First-principles data

At the HSE06+D3 level, strontium calcium bromide (Sr2CaBr6) (C2/m, No. 12) (+0.75% uniaxial deformation along [001]) shows a cell parameter a of 17.47 Å, a b of 4.530 Å, a unit-cell edge length c of 7.912 Å, a density of 3.685 g cm⁻³, an average nearest-neighbor distance ⟨dNN⟩ of 2.972 Å and a smallest first-neighbour distance of calcium of 2.917 Å.
According to r2SCAN, Ni2AgSn (Ama2) (at 8 GPa) has a cell parameter a of 4.348 Å, a b of 9.552 Å, a unit-cell edge length c of 5.329 Å, a density of 10.32 g cm⁻³, an average nearest-neighbor distance ⟨dNN⟩ of 2.564 Å and a smallest first-neighbour distance of tin of 2.559 Å.
As measured, C6H3F3 (C2/c) has a = 7.424, b = 11.59, c = 7.047 Å (single crystal, 233 K, single-crystal X-ray diffraction, on the paper's own axes). According to r2SCAN+D3(BJ), C6H3F3 (C2/c, No. 15) (at a pressure of 4.5 GPa) has a cell parameter a of 7.398 Å, a b of 10.48 Å, a unit-cell edge length c of 6.065 Å, a density of 2.096 g cm⁻³, an average nearest-neighbor distance ⟨dNN⟩ of 1.205 Å and a smallest first-neighbour distance of hydrogen of 1.073 Å.
According to r2SCAN, Sc2CuC2 (C2/m) (-2% uniaxial strain along [001]) has a cell parameter a of 10.33 Å, a b of 4.689 Å, a unit-cell edge length c of 6.441 Å, a density of 4.311 g cm⁻³, an average nearest-neighbor distance ⟨dNN⟩ of 2.033 Å and a smallest first-neighbour distance of scandium of 2.181 Å.
At the r2SCAN level, Ag2InSeS2 (Cc, No. 9) (+2% isotropic strain within the (001) plane) shows a cell parameter a of 7.334 Å, a b of 12.78 Å, a unit-cell edge length c of 6.992 Å, a density of 5.164 g cm⁻³, an average nearest-neighbor distance ⟨dNN⟩ of 2.505 Å and a smallest first-neighbour distance of silver of 2.479 Å.
At the HSE06+D3 level, indium gallium aluminum selenide (InGa3Al4Se8) (P3m1, No. 156) shows a cell parameter a of 3.778 Å, a unit-cell edge length c of 33.44 Å, a density of 4.273 g cm⁻³ and an average nearest-neighbor distance ⟨dNN⟩ of 2.474 Å.
At the HSE06 level, ZnTl3AsSe4 (P1, No. 1) (-1% isotropic strain within the (001) plane) shows a cell parameter a of 5.911 Å, a b of 7.180 Å, a unit-cell edge length c of 7.350 Å, a density of 6.802 g cm⁻³, an average nearest-neighbor distance ⟨dNN⟩ of 2.555 Å and a smallest first-neighbour distance of thallium of 2.639 Å.
At the r2SCAN level, tin zirconium oxide (SnZrO3) (P4mm, No. 99) (+1% uniaxial deformation along [110]) shows a cell parameter a of 4.102 Å, a unit-cell edge length c of 4.318 Å, a density of 5.894 g cm⁻³, an average nearest-neighbor distance ⟨dNN⟩ of 2.101 Å, a smallest first-neighbour distance of tin of 2.433 Å and a longest Sn–X distance (X = first-shell neighbor) of 2.433 Å.